{"compound": "W2Ni", "space_group": "Cmmm, no. 65", "method": "DFT-PBEsol", "remark": "without LO-TO splitting", "highest optical phonon frequency at Γ [cm-1]": 224}
{"compound": "Zn7Se2Te5", "space_group": "C2/m, no. 12", "method": "DFT-HSE06", "computed band gap Eg [eV]": 0.00}
{"compound": "Al4NSb3", "space_group": "I-42m, no. 121", "method": "MACE-MPA-0 (machine-learned potential)", "remark": "without LO-TO splitting", "highest optical phonon frequency at Γ [cm-1]": 504}
{"compound": "Ir2Ni", "space_group": "Immm, no. 71", "method": "DFT-HSE06", "D(E) averaged from about 0.2 eV below to about 0.2 eV above EF [states/eV per atom]": 0.797, "Fermi-surface average of vF [10⁵ m/s]": 4.827}
{"compound": "Bi2GeO5", "space_group": "Cmc21", "method": "DFT-r2SCAN", "a [Å]": 15.72, "lattice parameter b [Å]": 5.519, "lattice parameter c [Å]": 5.401, "ρ [g cm⁻³]": 8.086, "average distance from each atom to its closest neighbor [Å]": 1.956, "mean interatomic distance between bismuth and its 6 nearest neighbouring atoms [Å]": 2.378, "experimental value": "a = 15.667, b = 5.493, c = 5.376 Å (diffraction, on the paper's own axes)"}
{"compound": "BiAlO3", "space_group": "Cm, no. 8", "method": "revPBE0", "highest phonon frequency at q = 0 for the cell used in the calculation [cm-1]": 756.0}
{"compound": "BiSbNb2O8", "space_group": "I-4, no. 82", "method": "DFT-PBEsol", "heat of formation [eV/atom]": -2.11}
{"compound": "ordered In0.5Ga0.5As", "space_group": "R3m, no. 160", "system": "cell parameters taken from InGaP2", "method": "DFT-HSE06", "computed Eg^dir [eV]": 1.106, "experimental value": "unstrained In0.5Ga0.5As (alloy, F-43m): band gap 0.75 eV"}